Computed values

K₃VS₂Se₂ (space group Cmm2, #35) by SevenNet-0 (machine-learned potential) → lowest optical phonon at the zone centre (negative if imaginary) 21.31 cm⁻¹
IrCd₂ (space group Fm-3m, #225) by MACE-MPA-0 (machine-learned potential) → lowest optical phonon at the zone centre (negative if imaginary) 119.6 cm⁻¹
ordered Zr₀.₅Ti₀.₅Br₄ (space group P2, #3) by MACE-MPA-0+D3(BJ) (machine-learned potential) → volume 30.8 Å³ per atom
LaAuZnP2 (space group P3m1) by SCAN+rVV10 → formation energy -0.86 eV per atom
ordered NaIn₀.₅Ga₀.₅Se₂ (space group I-4, #82), at 1.5 GPa by PBE0-1/3 → calculated smallest direct gap 3.864 eV
Mo3Ru2Cu (space group P4/mmm) by LDA (remark: doubtful: it includes the strain energy of another functional's geometry) → formation energy 0.16 eV per atom
PbMg3Zn2Se6 (space group Cm) by PBEsol → shear modulus (Hill average) 15.74 GPa, Young's modulus (Hill average) 42.84 GPa, highest zone-centre vibration of the computed cell 316.3 cm⁻¹, Poisson's ratio (Hill average) 0.360, longitudinal speed of sound in a polycrystal 3.794 km/s, transverse speed of sound in a polycrystal 1.772 km/s
ordered Hg₀.₄Zn₀.₆S₀.₄Te₀.₆ (space group R3m, #160) by Stillinger-Weber (force field) → volume 26.7 Å³ per atom
GdHBr₂ (space group P6₃/mmc, #194), on the lattice of ErHBr2 by rVV10 → magnetic moment 1.75 μB per atom
post-perovskite calcium stannate, +2% uniaxial strain along [100] by GW (G0W0 from PBEsol) → calculated smallest direct gap 3.988 eV
LaAuO (space group P4/nmm, #129) by HISS → electron effective mass 0.16 electron masses
zinc-blende Si₀.₅Ge₀.₅ (space group F-43m, #216), +1.5% uniaxial strain along [110] by Tersoff (force field) → energy relative to the unstrained cell 2.169 meV/atom, uniaxial stress, positive in tension 2.183 GPa
Cd₃Al₂GaSb₃Te₃ (space group Cm, #8) by PBEsol → bulk modulus 47 GPa
LaLiOSe (space group P4/nmm) by r²SCAN → electron effective mass 0.52 electron masses
ordered Zr₁.₅Ti₀.₅ZnN (space group Pm, #6) by r²SCAN → mean distance from Ti to its 3 nearest neighbours 2.124 Å, mean distance from Zr to its 3 nearest neighbours 2.264 Å
Ti₂TaMoNb₂C₆ (space group C2, #5), -1.5% biaxial strain in the (001) plane by r2SCAN+rVV10+SOC → density of states within about 0.4 eV of the Fermi level 0.315 states/eV per atom, energy relative to the unstrained cell 9.866 meV/atom, mean in-plane stress, positive in tension -10.11 GPa
Sr₂Cr₃As₂O₂ (space group I-4m2, #119) by HSE06 → density of states within about 0.2 eV of the Fermi level 0.259 states/eV per atom, spin polarisation near the Fermi level 25.83 %, largest spin moment on one atom 3.670 μB; vs observed: Sr2Cr3As2O2 (I4/mmm): ordered moment 2.19 μB (for Cr, 4 K, neutron powder diffraction)
scandium dioxide (ScO₂) (space group C2/m, #12), +3% uniaxial strain along [100] by PET-OMat-S+D3(BJ) (machine-learned potential) → energy relative to the unstrained cell 6.823 meV/atom, uniaxial stress, positive in tension 7.042 GPa
MnPt₅ (space group Cmmm, #65) by MACE-MPA-0 (machine-learned potential) → formation energy -0.26 eV per atom
ReSeTe (space group Pm, #6) by HSE06+D3(BJ) → calculated band gap 0.00 eV
K₃BrCl₂F₆ (space group C2/m, #12) by HISS (remark: doubtful) → hole mass (harmonic mean over directions) 5.873 m_e
LaIr₂B₂N (space group I4/mmm, #139), +0.8% uniaxial strain along [001] by HSE03 → lowest optical phonon at the zone centre (negative if imaginary) 103.5 cm⁻¹
NaLiSrSiO₄ (space group I-4, #82) by AFQMC → cohesive energy 5.357 eV/atom
Au3Ag2 (space group Immm) by HSE12 → calculated band gap 0.00 eV
tungsten digermanide (WGe₂) (space group I4/mmm, #139), +1% biaxial strain in the (001) plane by LDA → volume 14.8 Å³ per atom
AlLa₂Y (space group I-4m2, #119) by HSE06 → mean Fermi velocity 3.225 10⁵ m/s
Rb₂MgZn₂Se₄ (space group C2/m, #12) by PBEsol (remark: doubtful) → hole mass (harmonic mean over directions) 0.547 m_e
VCoGe (space group P63/mmc), -2.4% biaxial strain in the (0001) plane by PBEsol → energy relative to the unstrained cell 20.05 meV/atom, mean in-plane stress, positive in tension -11.08 GPa
In₂GaN₃ (space group P-3m1, #164), +1% biaxial strain in the (0001) plane by PBEsol → volume 11.7 Å³ per atom
silver arsenide (Ag₃As) (space group Pmmn, #59) by HSE06 → volume 18.0 Å³ per atom
TaNbMoNi (space group F-43m), on the lattice of TaNbMoRh by PBEsol+SOC → magnetic moment 0.00 μB per atom
Cu2SiS3 (space group Cmc21), -3% biaxial strain in the (001) plane, other dimensions held by r²SCAN → energy relative to the unstrained cell 21.90 meV/atom, mean in-plane stress, positive in tension -7.150 GPa